Computed values

| Crystal | Symmetry | Case | observed | Theory | Mean atomic volume [Å^3/atom] |
|---|---|---|---|---|---|
| Sr2InF7 | Pnma, #62 | - | Sr2InF7 (P21/c): volume 13.81 Å³/atom (diffraction) | r²SCAN | 14.0 |
| BaMnSbSe4 | P-1, #2 | - | - | r²SCAN | 32.9 |
| MgNb2Ru2Se8 | C2/m, #12 | no spin | - | r²SCAN+rVV10 | 21.6 |
| Ca2YP | Pnma, #62 | - | - | r²SCAN | 29.4 |
| Sc3MgPtP5 | R-3m, #166 | - | - | r²SCAN+rVV10 | 18.2 |
| LiNi2Fe3O4(BO3)2 | Pbam, #55 | - | - | r²SCAN+U | 9.5 |
| Nb2O5 | C2, #5 | - | Nb2O5 (C2/c): volume 11.91 Å³/atom (diffraction) | r²SCAN | 11.3 |
| LuVBi2 | P-3m1, #164 | - | - | r²SCAN+rVV10 | 26.4 |
| CaSn2Se4F2 | P-3m1, #164 | - | - | r²SCAN | 23.0 |
| AcS2 | Pnma, #62 | - | - | r²SCAN | 25.5 |
| Er2MnAl3 | R-3m | - | - | r²SCAN | 19.5 |
| LaGeP2 | P21 | - | - | r²SCAN+rVV10 | 22.3 |
| Fe2SBr2 | C2, #5 | - | - | r²SCAN+rVV10 | 24.7 |
| SrZnAl2S5 | P21, #4 | - | - | r²SCAN | 22.7 |
| FeOsO4 | C2/m | - | - | r²SCAN+U | 10.6 |
| PdAs2O6 | P-31m, #162 | - | - | r²SCAN | 10.6 |